Formula  Symmetry  System  Method  Remark  Result  lab value
tetragonal BaAg2SiSe4  I-42m, no. 121  -  r²SCAN  -  average volume per atom 26 Å3/atom  -
reidite (zirconium silicate)  -  +2.4% (001) biaxial strain  r²SCAN  -  average volume per atom 10 Å3/atom  unstrained ZrSiO4 (I41/a): volume 10.09 Å³/atom (diffraction)
rhombohedral MgZnSe2  R3m, no. 160  -  GGA-PBEsol  -  effective mass of electrons 0.12 m_0  -
cubic ZrMnCoGe  F-43m, no. 216  using the TiMnCoGe cell parameters  PET-OMat-S (machine-learned potential)  without LO-TO splitting  highest optical phonon frequency at Γ 294 cm⁻¹  -
HfTiNi6  Cmmm  -  SevenNet-0 (machine-learned potential)  -  minimum optical phonon frequency ω_min at the Γ point (imaginary modes negative) 89.84 cm⁻¹  -
tetragonal NbPd2Al  P4/mmm, no. 123  at 4 GPa  GGA-PBEsol  -  average volume per atom 15 Å3/atom  -
rhombohedral K2InBiI6  R3, no. 146  -  PET-OMat-S (machine-learned potential)  -  C44 5.80 GPa; ω_max(Γ) of the simulation cell 102.7 cm⁻¹; Poisson's ratio from the Hill-averaged bulk and shear moduli 0.331; aggregate compressional wave velocity VP 2.046 km s⁻¹; transverse sound velocity vt of the polycrystalline aggregate 1.029 km s⁻¹; Debye temperature from elastic wave velocities 93.82 K  -
tetragonal V3B2  P4/mbm, no. 127  -  r²SCAN  -  formation energy from the elements -0.8 eV per atom  formation enthalpy -72.6 kcal/mol, or -0.63 eV/atom (298 K)
Mg3ZnO4  Cmmm  -1% biaxial strain in the (001) plane  GGA-PBEsol  -  average volume per atom 9 Å3/atom  -
tetragonal AuAg2In  I-4m2, no. 119  -  optB88-vdW  -  formation energy from the elements -0.1 eV per atom  -
orthorhombic Cs2RbAgF4  Immm, no. 71  -  r²SCAN  -  formation energy from the elements -2.4 eV per atom  -
cubic Nb3Ir  Pm-3n, no. 223  -  r²SCAN  without LO-TO splitting  highest optical phonon frequency at Γ 301 cm⁻¹  -
L12 Pt3Al  -  -1.2% (001) biaxial strain  r²SCAN  -  density of states within about 0.2 eV of the Fermi energy 0.640 states/eV per atom; average Fermi velocity 4.063 10⁵ m/s; strain energy per atom 4.918 meV per atom; mean biaxial stress (tension positive) -4.556 GPa  -
tetragonal silicon tetrabromide (SiBr4)  I-42m, no. 121  -  M06-SX  -  computed minimum direct band gap 6.155 eV  -
cubic Mo6ZnSi  Pm-3, no. 200  -  r²SCAN  -  electron-phonon interaction constant lambda 0.409; average distance an electron travels between collisions at 300 K 6.020 nm  -
orthorhombic WPd2  Immm, no. 71  -  r²SCAN  -  density of states within about 0.2 eV of the Fermi energy 0.536 states/eV per atom; average Fermi velocity 5.253 10⁵ m/s  -
rhombohedral BeCd2ZnS4  R3m, no. 160  -  MGGAC  -  effective mass of electrons 0.26 m_0  -
orthorhombic TaNb2As5  Cmc21, no. 36  -  GGA-PBEsol  -  average volume per atom 18 Å3/atom  -
CuAu-ordered AlGaN2  P-4m2, no. 115  -  r²SCAN  -  ρ_calc 4.746 g/cc; mean distance to the closest neighbouring atom 1.906 angstrom; average distance between Ga and its 4 nearest neighbours 1.951 angstrom; average distance between Al and its 4 nearest neighbours 1.891 angstrom  -
monoclinic nickel trialuminide (NiAl3)  C2/m, no. 12  uniaxial strain ε = -1% along [100]  GGA-PBEsol  -  density of states within about 0.2 eV of the Fermi energy 0.474 states/eV per atom; average Fermi velocity 6.496 10⁵ m/s; strain energy per atom 0.236 meV per atom; uniaxial stress σ (positive in tension) -0.384 GPa  -
InAlPSb  R3m  -  HSE06  doubtful: it includes the strain energy of another functional's geometry  formation energy from the elements -0.3 eV per atom  -
monoclinic HgCu3O2  P2, no. 3  -  PBEsol+D3  doubtful: it includes the strain energy of another functional's geometry  formation energy from the elements -0.2 eV per atom  -
NiO  Cmcm  -  HSE06  -  average volume per atom 9 Å3/atom  NiO (Fm-3m): volume 9.08 Å³/atom (diffraction)
monoclinic PbCd2Te3  Cc, no. 9  -  mTASK  -  effective mass of electrons 0.45 m_0  -